First-principles data

Q: What does PBE0 give for cubic nickel monoxide (NiO) (Fm-3m)?
A: The calculated minimum direct band gap is 5.77 eV.
As measured, NiO (R-3m) has a band gap of 3.5 eV (4 K, optical reflectivity).

Task: estimate the PBE0 result for monoclinic InSb2Se4Br (C2/m).
Answer: calculated minimum direct band gap 2.31 eV
When it is measured, the band gap is 1.35 eV (UV-vis diffuse reflectance).

Q: What does PBE0 give for NaCl-type lutetium mononitride (on the r2SCAN structure)?
A: The calculated minimum direct band gap is 2.22 eV.
Experimentally, LuN (Fm-3m) has a smallest direct gap of 1.6 eV (optical interband edge).

Q: What does TASK give for tetragonal copper iron selenide (CuFeSe2) (P-42m) (on the r2SCAN structure)?
A: The calculated minimum direct band gap is 0.96 eV.

Q: What does GGA-PBEsol give for tetragonal YNaTe4O10 (P4_2/nbc)?
A: The calculated minimum direct band gap is 3.08 eV.

Q: What does CAM-B3LYP give for rock salt lead(II) selenide (on the r2SCAN+rVV10 structure)?
A: The calculated minimum direct band gap is 2.94 eV.
Experiment gives it a smallest direct gap of 0.29 eV (rocksalt, 300 K).

Task: estimate the mBJ result for layered cesium antimony iodide (on the r2SCAN+rVV10 structure).
Answer: calculated minimum direct band gap 1.69 eV

Q: What does r²SCAN+D3 give for tetragonal AuCsI3 perovskite (I4/mmm)?
A: The calculated minimum direct band gap is 0.64 eV.
Measurements on it find a band gap of 1.31 eV (mixed-valence double perovskite, direct).

Task: estimate the HSE result for monoclinic AuRbI3 (C2/m).
Answer: calculated minimum direct band gap 1.76 eV

Q: What does PBE0 give for zabuyelite (lithium carbonate) (C2/c)?
A: The calculated minimum direct band gap is 8.21 eV.
In the lab, it shows an optical gap of 7.5 eV (roughly, between 7.1 and 7.6 eV by the onset's assumed shape, at 295 K, by reflection electron energy loss spectroscopy).

Q: What does r²SCAN give for Ba2GdInTe5 (Cmc21)?
A: The calculated minimum direct band gap is 1.10 eV.

Task: estimate the HSE result for β-ruthenium tetraphosphide.
Answer: calculated minimum direct band gap 2.18 eV
In experiments on RuP4 (P-1), the band gap is 0.64 eV (h, triclinic, powder, 400 to 550 K, thermal gap, twice the resistivity activation energy, resistivity vs temperature).

Q: What does RPBE give for cubic potassium iodide (KI) (Fm-3m)?
A: The calculated minimum direct band gap is 3.94 eV.
As measured, it has a band gap of 6.3 eV (direct).

Q: What does revTPSS give for orthorhombic ZrCuRbS3 (Cmcm)?
A: The calculated minimum direct band gap is 0.61 eV.
Measurements on it find a band gap of 1.44 eV (diffuse reflectance).

Task: estimate the LC-ωPBE result for orthorhombic GaTb4SbS9 (Aea2) (on the r2SCAN structure) (remark: 4f levels left out).
Answer: calculated minimum direct band gap 7.95 eV
In experiments on GaTb4SbS9 (Aea2), the band gap is 2.44 eV (orthorhombic).

Q: What does LAK give for perovskite barium zirconium sulfide (Pnma)?
A: The calculated minimum direct band gap is 1.62 eV.
When BaZrS3 (Pnma) is measured, the band gap is 1.78 eV (powder, diffuse reflectance).

Task: estimate the LAK result for half-Heusler NiHoSb (on the r2SCAN structure) (remark: 4f levels left out).
Answer: calculated minimum direct band gap 1.39 eV

Q: What does HSE06 with spin-orbit coupling give for kesterite-type CZGSe (on the r2SCAN structure)?
A: The calculated minimum direct band gap is 0.98 eV.
Experimentally, Cu2ZnGeSe4 (I-4) has a band gap of 1.38 eV (powder, diffuse reflectance).

Task: estimate the G₀W₀@r²SCAN, plus r²SCAN's shift by spin-orbit coupling result for monoclinic dithallium tritelluride (Tl2Te3) (Cc) (on the r2SCAN+rVV10 structure).
Answer: calculated minimum direct band gap 1.01 eV
Experiment gives Tl2Te3 (C2/c) a band gap of 0.7 eV (single crystal, conductivity and Hall effect).

Task: estimate the an optimally tuned hybrid with spin-orbit coupling result for orthorhombic Ag2GeS3 (Cmc2_1) (on the r2SCAN structure).
Answer: calculated minimum direct band gap 2.06 eV
As measured, it has a smallest direct gap of 2.13 eV (powder, UV-vis diffuse reflectance).

Task: estimate the DD-r²SCANH result for orthorhombic calcium silicon nitride (CaSiN2) (Pbca) (on the r2SCAN structure).
Answer: calculated minimum direct band gap 5.56 eV
Measurements on it find an optical gap of 4.16 eV (orthorhombic, approximate value, diffuse reflection spectrum).

Q: What does r²SCAN+D3 give for orthorhombic silver pyrovanadate (Ag4V2O7) (Pbca)?
A: The calculated minimum direct band gap is 1.58 eV.

Task: estimate the an optimally tuned hybrid result for CsTmZnTe3 (Cmcm) (on the r2SCAN+rVV10 structure) (remark: 4f levels left out).
Answer: calculated minimum direct band gap 2.69 eV

Q: What does r²SCANh give for cotunnite-type calcium hydride (Pnma)?
A: The calculated minimum direct band gap is 4.91 eV.

Q: What does r²SCANh give for demicheleite-(I) (bismuth sulfide iodide) (on the r2SCAN+rVV10 structure)?
A: The calculated minimum direct band gap is 2.60 eV.
Experiment gives it a smallest direct gap of 1.63 eV (room-temperature photoluminescence peak).

Task: estimate the HSEsol result for fluorite calcium fluoride.
Answer: calculated minimum direct band gap 9.72 eV
When it is measured, the smallest direct gap is 12.1 eV (far-UV reflectance).

Task: estimate the LC-ωPBE result for TlInP2Se6 (P-1) (on the r2SCAN+rVV10 structure).
Answer: calculated minimum direct band gap 6.77 eV

Q: What does G₀W₀@r²SCAN give for orthorhombic SiSe2 (Ibam) (on the r2SCAN+rVV10 structure)?
A: The calculated minimum direct band gap is 3.71 eV.

Task: estimate the DD-r²SCANH result for orthorhombic Tb2Ba3P4S16 (Pbcn) (on the r2SCAN structure) (remark: 4f levels left out).
Answer: calculated minimum direct band gap 4.08 eV

Q: What does PBE+D3 give for orthorhombic perovskite sodium manganese trifluoride?
A: The calculated minimum direct band gap is 2.41 eV.

Q: What does QSGW with the vertex give for cubic thallous chloride (TlCl) (Pm-3m) (on the r2SCAN+rVV10 structure)?
A: The calculated minimum direct band gap is 3.91 eV.
As measured, it has a smallest direct gap of 3.41 eV (CsCl structure, 4.2 K, X6+ to X6-).

Task: estimate the BLYP result for rhombohedral Bi2Te3 (R-3m) (remark: it relaxed far from the starting structure).
Answer: calculated minimum direct band gap 1.04 eV
When it is measured, the smallest direct gap is 0.18 eV.